Simulation summary

We ran r2SCAN meta-GGA on PtTl2Br4Cl2 (space group I4/mmm, no. 139) and found that its atomic volume is 29.3 Å3/atom.
When Sc3Sb2 (space group R-3m, no. 166) is calculated with r2SCAN+SOC, the atomic volume is 25.9 Å3/atom.
We ran MS-PBEl on Au2Ti3Ta (space group Amm2, no. 38) and found that its atomic volume is 17.0 Å3/atom.
We ran DFT (PBEsol) on RhMnCaP2 (space group I-4m2, no. 119) (-1% axial strain in the [100] direction) and found that its atomic volume is 14.9 Å3/atom.
We ran HISS on Nb2BP (space group P6_3/mmc, no. 194) and found that its atomic volume is 13.8 Å3/atom.
We ran SevenNet-l3i5+D3(BJ) (machine-learned potential) on Zr2CaTeO8 (space group Cmmm, no. 65) (ε_biax = -1.5% in the (001) plane) and found that its atomic volume is 12.8 Å3/atom.
When Ta10CoCu (space group C2/m) is calculated with EAM (force field), the atomic volume is 17.0 Å3/atom.
When HfSi2 (Cmcm) is measured, the volume is 16.23 Å³/atom (diffraction). When HfSi2 (space group P6422) is calculated with r2SCAN meta-GGA, the atomic volume is 16.0 Å3/atom.
As measured, unstrained PdP2O6 (Pmna) has a volume of 13.41 Å³/atom (diffraction). When PdP2O6 (space group Pmna, no. 53) (-1.5% axial strain in the [100] direction) is calculated with MACE-MPA-0 (machine-learned potential), the atomic volume is 15.3 Å3/atom.
We ran PET-OMAD-S+D3(BJ) (machine-learned potential) on Al5As2Sb3 (space group I-4m2, no. 119) and found that its atomic volume is 25.7 Å3/atom.
We ran HSE06 hybrid DFT on AlCo3Mn2 (space group Cmmm, no. 65) (remark: doubtful) and found that its atomic volume is 13.4 Å3/atom.
When ScLuIn6O2 (space group Fm-3m, no. 225) is calculated with DFT (PBEsol), the atomic volume is 20.8 Å3/atom.
We ran PBEsol+D3(BJ) on SnAs3 (space group Pmm2) and found that its atomic volume is 21.1 Å3/atom.
When PbGe5Si2 (space group Pmm2, no. 25) is calculated with DFT (PBEsol), the atomic volume is 23.9 Å3/atom.
When Cu3BiS4 (space group I-42m) is calculated with r2SCAN meta-GGA, the atomic volume is 20.2 Å3/atom.
Measurements on unstrained AuAl2 (Fm-3m) find a volume of 18.00 Å³/atom (diffraction). We ran DFT (PBEsol) on purple plague (AuAl2) (space group Fm-3m) (+2.4% biaxial strain in the (001) plane) and found that its atomic volume is 18.4 Å3/atom.